{"formula": "MnO2", "sg": "Pnnm", "xc": "PBEsol", "volume per atom [Å^3/atom]": 9.0, "observed": "MnO2 (P42/mnm): volume = 9.25 Å³/atom (diffraction)"}
{"formula": "GeBi₃SbS₇", "sg": "#156", "case": "(0001) plane strained biaxially by -3%", "xc": "LDA", "volume per atom [Å^3/atom]": 22.5}
{"formula": "Tl2TaNbO6", "sg": "P4/mmm", "xc": "PBEsol", "volume per atom [Å^3/atom]": 13.1}
{"formula": "PdRuGe", "sg": "#194", "xc": "PBEsol", "volume per atom [Å^3/atom]": 14.1}
{"formula": "ZnSiO₃ (zinc metasilicate)", "sg": "#72", "case": "initial space group C2/c", "xc": "PBEsol", "volume per atom [Å^3/atom]": 14.0, "observed": "ZnSiO3 (C2/c): volume = 11.05 Å³/atom (diffraction)"}
{"formula": "Sr₂HfTiO₆", "sg": "#123", "case": "at p = 12 GPa", "xc": "LDA", "volume per atom [Å^3/atom]": 11.8}
{"formula": "SnSiGe₂O₈", "sg": "#12", "case": "C2/m ordered phase, 33% dissimilar pairs", "xc": "PBE", "volume per atom [Å^3/atom]": 10.0}
{"formula": "GaS (gallium(II) sulfide)", "sg": "#166", "xc": "PBE+D3(BJ)", "volume per atom [Å^3/atom]": 21.6, "observed": "GaS (P63/mmc): volume = 21.57 Å³/atom (diffraction)"}